Computed values

r2SCAN+rVV10 gives zinc metavanadate (ZnV2O6) (space group R3, #146) a ΔEf of -2.28 eV atom⁻¹.

r2SCAN predicts that N5 Nb1 Ti4 (space group R-3m, #166) has a ΔEf of -1.78 eV atom⁻¹.

r2SCAN gives L12 hafnium trialuminide a ΔEf of -0.41 eV atom⁻¹. Experimentally, HfAl3 (I4/mmm) has a formation enthalpy of -148 kJ/mol, or -0.3835 eV/atom (powder, 300 K, high-temperature direct drop calorimetry).

r2SCAN+rVV10 gives Br6 Ce1 Li2 (space group C2/m, #12) a ΔEf of -1.73 eV atom⁻¹.

r2SCAN+U predicts that Ac2 Co1 O6 Rh1 (space group R-3, #148) has a ΔEf of -2.51 eV atom⁻¹.

r2SCAN predicts that As4 Cu1 Ga1 Si2 (space group I-4, #82) has a ΔEf of -0.21 eV atom⁻¹.

r2SCAN gives Al1 Li4 Mg1 (space group Immm, #71) a ΔEf of -0.08 eV atom⁻¹.

r2SCAN gives MgPtAl (space group F-43m) a ΔEf of -0.78 eV atom⁻¹.

r2SCAN predicts that B6 Ba1 Co6 Ni6 (space group R-3m, #166) has a ΔEf of -0.21 eV atom⁻¹.

r2SCAN gives Li1 Lu1 Pt2 (space group Fm-3m, #225) a ΔEf of -1.00 eV atom⁻¹.

r2SCAN gives Lu1 Ru1 (space group Pm-3m, #221) a ΔEf of -0.42 eV atom⁻¹.

r2SCAN+D4 gives Ag4 Cl5 I1 (space group C2/m, #12) a ΔEf of -0.57 eV atom⁻¹.

r2SCAN predicts that Be1 F3 Rb1 (space group Cmc21, #36) has a ΔEf of -3.38 eV atom⁻¹.

r2SCAN+rVV10 predicts that Ba1 H1 In1 Pb1 (space group R3m, #160) has a ΔEf of -0.49 eV atom⁻¹.

PBE gives PtGaGe (space group F-43m) a ΔEf of -0.48 eV atom⁻¹.

r2SCAN gives La1 Zn2 Zr1 (space group P4/mmm, #123) a ΔEf of -0.27 eV atom⁻¹.

r2SCAN+rVV10 gives Br6 Sn4 Te1 (space group Cm, #8) a ΔEf of -0.70 eV atom⁻¹.

PBEsol gives SrGa8 (space group I4/mmm) a ΔEf of -0.17 eV atom⁻¹.

r2SCAN predicts that Li3ZnSi2 (space group R3m) has a ΔEf of -0.13 eV atom⁻¹.

r2SCAN predicts that G-phase Mg6Ni16Si7 has a ΔEf of -0.53 eV atom⁻¹.

r2SCAN+rVV10 predicts that Cl4 O2 Rb1 Re1 (space group P1, #1) has a ΔEf of -1.46 eV atom⁻¹.

r2SCAN predicts that Na2SrPb (space group P63/mmc) has a ΔEf of -0.35 eV atom⁻¹.

r2SCAN predicts that MgZnTi2O6 (space group R3) has a ΔEf of -2.92 eV atom⁻¹.

r2SCAN+rVV10 predicts that In1 Nb6 S6 Se2 (space group P-3, #147) has a ΔEf of -1.15 eV atom⁻¹.